Simulation summary

| Formula | Symmetry | Functional | V/N [A^3/atom] | lab value |
|---|---|---|---|---|
| LaYNiCu | Amm2 | PET-OMat-S (machine-learned potential) | 22.4 | - |
| Mg3Y3RhAgZn | P-6 | PET-MAD-S 1.6 (machine-learned potential) | 22.5 | - |
| Hg2Zn2S2TeSe | Cm | N12 | 25.2 | - |
| Mo5B2P | I4/mcm | PET-OMat-S (machine-learned potential) | 12.5 | - |
| KBiO2 | C2/c | PBEsol | 18.8 | volume = 18.92 Å³/atom (diffraction) |
| VCu2 | I4/mmm | PET-OMat-S (machine-learned potential) | 12.3 | - |
| Rh2Pt4In5Sn3 | Pm | PBEsol | 20.5 | - |
| NiCu6 | P-1 | HSE06 | 11.7 | - |
| InGa2TeSe2 | Cm | r2SCAN+D3(BJ)-ATM | 28.4 | - |
| BaGaGe | P-6m2 | r2SCAN | 27.8 | - |
| Ag2CdSnTeS2Se | Cm | HSE06 | 27.7 | - |
| Rh2CoAl | P3m1 | MACE-MPA-0 (machine-learned potential) | 13.4 | - |